First-principles data

1. D022 NbPd3 (I4/mmm): SCAN volume 15.1 Å³ per atom; vs experimental value: volume 14.90 Å³/atom (diffraction)
2. In₂AgP (Cmcm, orthorhombic): MS-PBEl volume 22.5 Å³ per atom
3. CuTi₂Sb₃ (P-4m2, tetragonal): r2SCAN+SOC volume 19.8 Å³ per atom; vs experimental value: volume 22.18 Å³/atom (diffraction)
4. AlIn₃N₄ (Amm2, orthorhombic): HSE06 volume 14.7 Å³ per atom
5. CrB-type ScSi (Cmcm): WC volume 17.7 Å³ per atom
6. SrCu₂SnSb₂ (P-3m1, trigonal): r²SCAN volume 24.8 Å³ per atom
7. C10H10Br2O2 (Cc), at 2 GPa: r2SCAN+D3(BJ) volume 9.6 Å³ per atom; vs experimental value: C10H10Br2O2 (Cc) at ambient pressure: volume 11.84 Å³/atom (295 K, diffraction)
8. MgZnC (P-43m, cubic): vdW-DF3-opt1 volume 12.1 Å³ per atom
9. K5AgO2Se (P4/mmm): HSE06 volume 28.7 Å³ per atom
10. Xe (Im-3m, cubic): SevenNet-l3i5+D3(BJ) (machine-learned potential) volume 64.5 Å³ per atom
11. AlCu7 (P-6m2): EAM (force field) volume 12.5 Å³ per atom
12. MgLi₂SnSe₄ (I-4, tetragonal): HSE06 volume 25.8 Å³ per atom
13. C₁₂H₈AgN₅O₃ (C2, monoclinic), at a pressure of 4.5 GPa: rVV10 volume 9.1 Å³ per atom; vs experimental value: C12H8AgN5O3 (C2) at ambient pressure: volume 11.46 Å³/atom (293 K, diffraction)
14. Hf₆Co₄Cu₅Au (Amm2, orthorhombic), -2.4% strain applied along the [001] axis: CHGNet 0.3.0 (machine-learned potential) volume 15.8 Å³ per atom
15. CdMg5S6 (P3m1): LDA volume 22.2 Å³ per atom
16. CuAuAgIn (I-4m2, tetragonal), at a pressure of 6 GPa: PBEsol volume 15.8 Å³ per atom